Calculated properties

Calculations on Ru₈Rh (I4/mmm, no. 139) with r2SCAN+DMFT at 600 K with a fixed double counting (remark: with mostly assumed scattering) yield an electronic contribution to the thermal conductivity of the paramagnetic phase at 600 K (DMFT) of 161.5 W/m-K. With r2SCAN meta-GGA, we obtain for Pr₃As₂S (Immm, no. 71) an average volume per atom of 27.1 Å³ per atom. With r2SCAN+rVV10, we obtain for In₇Te (Fm3̄m, no. 225) an average volume per atom of 27.2 Å³ per atom. With Boltzmann equation in r2SCAN, we obtain for CsPt₂Se₃ (R3̄m, no. 166) an off-diagonal fraction κ_OD/κ_L at 300 K (BTE, r2SCAN) of 5.22 %, a ratio of κ_L in the most conductive direction to that in the least conductive at 300 K (Boltzmann transport, r²SCAN) of 6.87, a minimum principal component of κ_ph(300 K) from the BTE at the r²SCAN level of 0.44 W/m-K, an average frequency-normalised phonon broadening at 300 K at the r2SCAN level of 1.0 % and a κ_l,avg at T = 300 K (r²SCAN) of 2.17 W/m-K. With HSE06 hybrid DFT, we obtain for 2H-WSe₂ a computed E_gap of 1.53 eV. In experiments on it, the band gap is 1.2 eV (2H). Calculations on Mo₃N₂ (C2/m, no. 12) with rev-vdW-DF2 yield a magnetization M of 0.00 μB/atom. With r2SCAN+rVV10, without spin-orbit coupling, at 300 K, we obtain for CuGa₂AsTe₂ (I4̄m2, no. 119) a m*_DOS,e of 0.06 m_e and a valence-band DOS effective mass of 0.91 m_e. With r2SCAN meta-GGA, we obtain for the (20-21) surface of AlHf3N2 (P63/mmc) a γ_surf of 1.93 J/m^2.